DFT results

Within HSEsol, LiCdBO₃ (lithium cadmium borate) [P1̄] is found to have a computed E_g of 4.12 eV.
Within r2SCAN meta-GGA, the Cl_I defect (next to 1 Ge) in K₂HgGeI₆ [R3] (1 in every 24 substituted) is found to have an energy of substitution of -0.71 eV.
Within PET-OMAD-S (machine-learned potential), Sc₄CNS₂ [P2/m] is found to have a cell volume per atom of 14.3 Å3/atom.
GaAl₂N₃(100) surface [I4̄m2] (9.4 Å thick film) was studied in HISS, where its computed E_g equals 4.30 eV. Measurements on GaAl2N3 (alloy, P63mc) find a band gap of 4.87 eV (film, optical transmittance and reflectance).
A neutral Au-on-Cs antisite in CsK3Au2Sb2 [Pm] (32-atom cell, from the pure elements) was studied in r2SCAN+D3(BJ), where its E_form equals 1.34 eV.
Within HSE06 hybrid DFT, Zr substituting for Nb (14-fold site) in Nb3N [Pnma] (1 in 24) (remark: doubtful: the cell isn't fully relaxed) is found to have an energy of substitution of -0.16 eV.
Within PET-OMat-S (machine-learned potential), the Si_Ga defect in ordered Ga₀.₂₅Al₀.₇₅Sb [Pm] (1 in every 4 substituted) is found to have an energy of substitution of 1.05 eV.
Within HSE06 hybrid DFT, the neutral Caᵢ defect in CaAg₈Zn₄ [C2/m] (26-atom supercell) is found to have a mean density of states in a window of roughly ±0.4 eV centred on E_F of 0.280 states/eV per atom.
YScSe₂(112̄0) surface [R3m] (7.6 Å thick film) was studied in DFT (PBEsol), where its computed E_g equals 0.00 eV.
Within GFN1-xTB (tight binding), Al₂Ga₄NP₃As₂ [Pm] is found to have a bulk modulus K of 68 GPa.
W₂MoGe₂Si₄(110) surface [I4mm] (6.9 Å thick film) was studied in r2SCAN meta-GGA, where its electron work function equals 4.30 eV.
Sc₃AsS [P2₁/m] was studied in HISS, where its mean density of states in a window of roughly ±0.4 eV centred on E_F equals 0.411 states/eV per atom.
Within SG4, Zn2SeTe [I-42d] is found to have a bulk modulus K of 57 GPa.
The P_S defect in Mg₂Zn₂STe₃ [Pm] (1 in every 4 substituted) was studied in HSE06 hybrid DFT, where its computed largest E_g near the Fermi energy equals 2.353 eV and its computed energy gap between occupied and unoccupied states equals 0.000 eV.
The neutral Au_In defect in PdAu₃Cu₂In₃ [P6̄2m] (27-atom supercell) was studied in N12, where its mean density of states in a window of roughly ±0.4 eV centred on E_F equals 0.339 states/eV per atom.
ordered Hf₀.₅Ti₀.₅Ag(110) surface [P4mm] (7.1 Å thick film) was studied in HSE06 hybrid DFT (remark: doubtful: it includes the strain energy of another functional's geometry), where its surface energy equals 1.77 J m-2.